First-principles data

Calculations on HfGeC6 (space group P6_3mc, #186) with r2SCAN yield a K0 of 23 GPa.
With r2SCAN, we obtain for the aluminum vanadium oxide AlVO4 (space group Cmm2, #35) a volume of 9.4 Å³/atom.
Calculations on intermetallic LuAuSn (space group F-43m, #216) (temperature: 300) with Boltzmann equation in PET-MAD, on a structure that the potential relaxed and DFT didn't yield an average lattice thermal conductivity at 300 K from the Boltzmann transport equation with a machine-learned potential of 7.18 W m-1 K-1, a maximum directional lattice thermal conductivity κ_lat at T = 300 K (BTE with MLIP force constants) of 7.18 W m-1 K-1, a Boltzmann-transport lattice thermal conductivity κl along the poorest-conducting direction at 300 K from a machine-learned force field of 7.18 W m-1 K-1, a κph anisotropy ratio (max/min, 300 K, MLFF + BTE) of 1.00, an isotopically pure mean κL at 300 K (MLIP, BTE) of 7.23 W m-1 K-1 and an average phonon broadening relative to mode frequency at 300 K from the BTE with a machine-learning force field of 0.89 %. When it is measured, the thermal conductivity is 9 W/(m K) (polycrystal, 300 K, less the electrons' part, flash diffusivity with Dulong-Petit heat capacity).
Calculations on Mg3VS4 (space group Pm-3m) with r2SCAN+rVV10, with HSE06's ε∞ yield a static dielectric constant ε0 of 12.9.
With r2SCAN, we obtain for Ba4Ca2NdAgHf8O24 (space group Pmm2, #25) a volume of 13.8 Å³/atom.
Calculations on the scandium zirconium carbide ScZrC2 (space group R-3m, #166) with r2SCAN yield a formation energy from the elements of -0.66 eV/atom.
With r2SCAN, we obtain for C14 CaMg2 a bulk resistivity at room temperature of 12.2 uOhm cm.
Calculations on intermetallic GdFePd6 (space group Fm-3m, #225) with r2SCAN yield a volume of 15.9 Å³/atom.
Calculations on pyrite PtP2 (temperature: 600, doping: 21) with r2SCAN with spin-orbit coupling yield a conductivity effective mass m*c at 600 K for an electron concentration of 10²¹ cm⁻³ of 1.27 mₑ, a peak thermoelectric power factor (PF) for electrons at 600 K with a constant relaxation time of 10 fs of 64.5 μW/(cm K²), a maximum n-type power factor along the best axis at 600 K (τ = 10 fs) of 64.5 μW/(cm K²), an inertial (conductivity) effective mass at 10²¹ holes/cm³ and 600 K of 0.34 mₑ, a power factor S²σ at optimal hole doping at 600 K for a relaxation time of 10 fs of 71.6 μW/(cm K²) and a doping-optimized p-type power factor along the most favorable axis at 600 K for a 10 fs scattering time of 71.6 μW/(cm K²).
With HSE06, we obtain for the gold gallium oxide AuGaO2 (space group R-3m, #166) a calculated band gap of 1.03 eV.
With r2SCAN, we obtain for the calcium aluminum germanide Ca3Al2Ge2 (space group Immm, #71) a density ρ of 3.05 g/cc, an energy relative to the most stable decomposition products of -12 meV/atom, an E_coh per atom of 3.64 eV/atom and a DOS(EF) of 0.25 per eV per atom.
With AMSET without the carriers' screening of phonons (r2SCAN's bands fitted to HSE06's, with spin-orbit coupling), we obtain for HgAl2SiSb4 (space group I-42m) (temperature: 600, bands: hse06, carriers: electrons, doping: 19) a Fröhlich scattering fraction for electrons in the impurity-free crystal at 600 K of 83 %, a Fröhlich scattering rate for electrons in the pristine material at 600 K of 17.1 per ps, an n-type electrical conductivity from AMSET at a carrier density of 10¹⁹ cm⁻³ and T = 600 K of 528 S/cm and a S (AMSET, ne = 10¹⁹ cm⁻³, T = 600 K) of -243 uV/K.